Calculated properties

WC predicts that the Zr-Sc-Ga compound ZrScGa4 [P6/mmm, No. 191] has an electronic DOS in a window of about ±0.2 eV centered on the Fermi energy of 0.296 states/eV per atom.

HSE06 predicts that the gold silicide Au6Si [P4/mmm, No. 123] (remark: doubtful) has an electronic DOS in a window of about ±0.2 eV centered on the Fermi energy of 0.262 states/eV per atom.

r²SCAN predicts that distorted 1T-niobium ditelluride has an electronic DOS in a window of about ±0.2 eV centered on the Fermi energy of 0.413 states/eV per atom.

HSE06 gives PtPd2Tl [P4/mmm] an electronic DOS in a window of about ±0.2 eV centered on the Fermi energy of 0.475 states/eV per atom and a Fermi-surface average of vF of 5.827 10⁵ m/s.

WC predicts that the Sc-Co-Ag compound Sc3CoAg2 [P4/mmm, No. 123] has an electronic DOS in a window of about ±0.2 eV centered on the Fermi energy of 0.807 states/eV per atom, a spin polarisation in the vicinity of the Fermi level of 1.44 % and a largest local magnetic moment (spin contribution) of 0.705 μ_B.

GGA-PBEsol gives the silver copper aluminum telluride Ag2CuAlTe4 [I-4, No. 82] an electronic DOS in a window of about ±0.2 eV centered on the Fermi energy of 0.655 states/eV per atom.

r2SCAN+SOC predicts that TiRh7 [Fm-3m] (+1% biaxial strain in the (110) plane) (remark: doubtful: the k-mesh, or the interpolation on it, may be too coarse) has an electronic DOS in a window of about ±0.2 eV centered on the Fermi energy of 0.874 states/eV per atom.

r²SCAN gives the Sc-Pt-Sn compound Sc5Pt4Sn [P4/mmm, No. 123] (uniaxial strain ∥ [100]: +2.4%, transverse dimensions constant) an electronic DOS in a window of about ±0.2 eV centered on the Fermi energy of 0.556 states/eV per atom and a σ (uniaxial, tension positive) of 2.820 GPa.

r²SCAN gives the Sr-Al-Sn compound Sr4Al5Sn [Amm2, No. 38] (keeping the Sr4Al5Ga lattice) an electronic DOS in a window of about ±0.2 eV centered on the Fermi energy of 0.451 states/eV per atom, a VRH shear modulus G of 27.31 GPa, a Young's modulus (Voigt–Reuss–Hill average) of 67.38 GPa, a Voigt-Reuss-Hill Poisson ratio ν_VRH of 0.233, a polycrystalline longitudinal sound velocity of 4.848 km s⁻¹ and a speed of sound (shear waves, polycrystal) of 2.859 km s⁻¹.

HSE12 gives the Mg-Zn-Al compound Mg2ZnAl [P6_3/mmc, No. 194] an electronic DOS in a window of about ±0.2 eV centered on the Fermi energy of 0.244 states/eV per atom.

r2SCAN+rVV10 gives SnSiC2 [R3m] (on the lattice of GeSiC2) an electronic DOS in a window of about ±0.2 eV centered on the Fermi energy of 0.100 states/eV per atom.

GGA-PBEsol predicts that MoCo3SiGe3 [P1, No. 1] (under 5 GPa pressure) has an electronic DOS in a window of about ±0.2 eV centered on the Fermi energy of 0.810 states/eV per atom.

GGA-PBEsol gives ordered PbPtS0.5Se1.5 [P4mm, No. 99] an electronic DOS in a window of about ±0.2 eV centered on the Fermi energy of 0.395 states/eV per atom.

GGA-PBEsol gives Pt2ZnIn2 [P-3m1] (at 8 GPa) an electronic DOS in a window of about ±0.2 eV centered on the Fermi energy of 0.275 states/eV per atom, a VRH shear modulus G of 54.50 GPa, a Young's modulus (Voigt–Reuss–Hill average) of 148.3 GPa, a C11 of 231.2 GPa, a C12 of 153.0 GPa and a C13 of 132.7 GPa.

r²SCAN gives the tantalum molybdenum carbide TaMoC2 [P-6m2, No. 187] (shear strain of +4.5% between the [0001] and [11-20] directions) an electronic DOS in a window of about ±0.2 eV centered on the Fermi energy of 0.495 states/eV per atom, a Fermi-surface average of vF of 3.793 10⁵ m/s, a total energy per atom referenced to zero strain of 10.86 meV per atom and a shear stress of 6.948 GPa.

HSE06 gives Ni2AuIn [P4/mmm] (+1.5% biaxial strain in the (100) plane) an electronic DOS in a window of about ±0.2 eV centered on the Fermi energy of 0.174 states/eV per atom and a Fermi-surface average of vF of 6.727 10⁵ m/s.

LDA gives Ru7Ir3 [P-6m2] an electronic DOS in a window of about ±0.2 eV centered on the Fermi energy of 0.795 states/eV per atom.

r2SCAN+D3(BJ) gives Mg2AlSi2 [Immm] (+0.8% uniaxial strain along [010]) an electronic DOS in a window of about ±0.2 eV centered on the Fermi energy of 0.309 states/eV per atom, a total energy per atom referenced to zero strain of 0.729 meV per atom and a σ (uniaxial, tension positive) of 1.545 GPa.

r2SCAN+rVV10 gives Rh2Cu2Zn [R-3m] an electronic DOS in a window of about ±0.2 eV centered on the Fermi energy of 0.762 states/eV per atom.

optB88-vdW gives MoCu [R-3m] an electronic DOS in a window of about ±0.2 eV centered on the Fermi energy of 0.735 states/eV per atom and a Fermi-surface average of vF of 5.917 10⁵ m/s.

HSE06 predicts that the Ti-V-Ga compound TiV2Ga3 [Cmmm, No. 65] has an electronic DOS in a window of about ±0.2 eV centered on the Fermi energy of 0.307 states/eV per atom, a VRH shear modulus G of 88.34 GPa, a Young's modulus (Voigt–Reuss–Hill average) of 221.6 GPa, a Voigt-Reuss-Hill Poisson ratio ν_VRH of 0.254, a polycrystalline longitudinal sound velocity of 6.202 km s⁻¹ and a speed of sound (shear waves, polycrystal) of 3.562 km s⁻¹.

GGA-PBEsol gives molybdenum mononitride (MoN) [P6_3/mmc, No. 194] an electronic DOS in a window of about ±0.2 eV centered on the Fermi energy of 0.376 states/eV per atom, a VRH shear modulus G of 227.6 GPa, a Young's modulus (Voigt–Reuss–Hill average) of 569.8 GPa, a C11 of 640.3 GPa, a C12 of 233.3 GPa and a C13 of 227.1 GPa. In experiments on MoN (P63mc), the shear modulus is 190 GPa (ultrasonic sound velocities).

GGA-PBEsol predicts that the cesium lithium vanadium iodide Cs2LiVI6 [P-3m1, No. 164] has an electronic DOS in a window of about ±0.2 eV centered on the Fermi energy of 0.660 states/eV per atom, a spin polarisation in the vicinity of the Fermi level of 100 % and a largest local magnetic moment (spin contribution) of 1.871 μ_B.

r²SCAN predicts that TaNb7 [I4/mmm] has an electronic DOS in a window of about ±0.2 eV centered on the Fermi energy of 1.445 states/eV per atom, a VRH shear modulus G of 33.06 GPa, a Young's modulus (Voigt–Reuss–Hill average) of 93.43 GPa, a C11 of 217.6 GPa, a C12 of 179.8 GPa and a C13 of 138.4 GPa.